tetragonal GaZnNi2 (P4/mmm, tetragonal)
functional: GGA-PBEsol
ΔHf: -0.4 eV per atom

Nb2Ti2C3N (I4/mmm)
functional: MACE-MPA-0 (machine-learned potential)
ΔHf: -0.9 eV per atom

alpha-ZrSi (Pnma), (100) surface, 13.9 Å film
functional: GGA-PBEsol
electronic DOS in a window of about ±0.2 eV centered on the Fermi energy: 0.530 states/eV per atom

monoclinic Rh4SrBaGe4 (C2/m, monoclinic)
functional: r2SCAN meta-GGA
remark: doubtful: it includes the strain energy of another functional's geometry
ΔHf: -0.8 eV per atom

monoclinic Mo2SSe3 (Cm, monoclinic)
functional: r²SCAN+rVV10
harmonic average of the effective mass of holes over crystal directions: 0.799 m_0

monoclinic ZnMg2Cl6 (C2/m, monoclinic), free-standing 2D crystal, 2 layers
functional: r²SCAN+D3(BJ)
computed lowest direct bandgap: 5.744 eV

rhombohedral TiAl2BaO6 (R-3, rhombohedral)
functional: MACE-MPA-0 (machine-learned potential)
VRH shear modulus G: 43.25 GPa
VRH Young's modulus: 114.0 GPa
elastic stiffness constant C11: 244.1 GPa
elastic stiffness constant C12: 78.67 GPa
elastic stiffness constant C13: 38.81 GPa
elastic stiffness constant C33: 164.2 GPa

rhombohedral AlInSb2 (R3m, rhombohedral), (11-20) surface, 8.9 Å film
functional: DFT-LDA
electron affinity (EA): 4.2 eV

Ga6P5As (P3m1), neutral P vacancy (site 2 of 5), 36-atom cell
functional: MS2
remark: doubtful: the moment doesn't fit the electron count, so bands are partly filled on this k-mesh
computed E_LUMO − E_HOMO: 0.000 eV

monoclinic PtTiSTe3 (Pm, monoclinic), point defect Sb(Te) (site 2 of 3), 1 in 12
functional: PET-OMat-S (machine-learned potential)
remark: doubtful: it includes the strain energy of another functional's geometry
energy of substitution: 0.3 eV

cubic Ru2TaSc (Fm-3m, cubic)
functional: GGA-PBEsol
D(EF): 0.112 states/eV per atom

CoCuAl, (100) film, about 7 Å thick, with Ti for the outermost Al
functional: GGA-PBE
work function φ: 4.0 eV

NbW2CN2 (P-6m2)
functional: DFT-LDA
electronic DOS in a window of about ±0.2 eV centered on the Fermi energy: 0.286 states/eV per atom
VRH shear modulus G: 259.2 GPa
VRH Young's modulus: 640.1 GPa
elastic stiffness constant C11: 726.1 GPa
elastic stiffness constant C12: 213.0 GPa
elastic stiffness constant C13: 216.2 GPa

tetragonal Ga2NAs (P-4m2, tetragonal), point defect V(As)^{×}, 32-atom cell, from the pure elements
functional: GGA-PBEsol
E_f: -0.3 eV

tetragonal Ag4Na4SeSTe2 (I4mm, tetragonal), point defect V(Na)^{×} (next to 4 Ag, 1 Se and 4 Te), 24-atom cell, from the pure elements
functional: LAK
remark: doubtful: it includes the strain energy of another functional's geometry
E_f: 2.0 eV

GeBi3SbTe7 (P3m1), neutral Bi-on-Te antisite (site 2 of 7), 36-atom cell
functional: DFT-LDA
remark: doubtful
total spin moment ms of the cell: 0.000 μ_B
highest spin magnetic moment among all atomic sites: 0.000 μ_B

hexagonal AlInO3 (P6_3/mmc, hexagonal), point defect P(O) (4-fold site), 1 in 18
functional: r2SCAN meta-GGA
total spin moment ms of the cell: 1.001 μ_B
highest spin magnetic moment among all atomic sites: 0.294 μ_B

monoclinic PtSn3Se8 (P2/m, monoclinic), point defect Sb(Sn) (site 3 of 3), 1 in 6
functional: PBE+D3(BJ)
energy of substitution: 0.7 eV

trigonal Al2Ga3InN6 (P3m1, trigonal), point defect Ge(N) (site 3 of 6), 1 in 18
functional: MS2
remark: doubtful: the moment doesn't fit the electron count, so bands are partly filled on this k-mesh
computed largest Eg near the Fermi energy: 0.402 eV
computed E_LUMO − E_HOMO: 0.000 eV

GaSe (P-6m2)
functional: PBE+D3(BJ)
harmonic average of the effective mass of holes over crystal directions: 0.205 m_0
measured: hole mass = 1.1 m_e (epsilon (AB stacking), in the basal plane, 85 K, ARPES)

orthorhombic WCoP (Pnma, orthorhombic), (010) surface, 7.5 Å film
functional: GGA-PBE
electronic DOS in a window of about ±0.2 eV centered on the Fermi energy: 0.971 states/eV per atom

tetragonal NiRuSi4 (P4/mmm, tetragonal), point defect Ag(Ru), 1 in 4
functional: GGA-PBE
energy of substitution: 2.2 eV

SrCu4As2 (R-3m)
functional: GGA-PBE
electronic DOS in a window of about ±0.4 eV centered on the Fermi energy: 0.229 states/eV per atom

orthorhombic SrSnO3 (Pnma), (001) surface, 5.8 Å film
functional: PBE+D3
computed band gap Eg: 1.9 eV
measured: bulk SrSnO3 (Pnma): band gap = 4.1 eV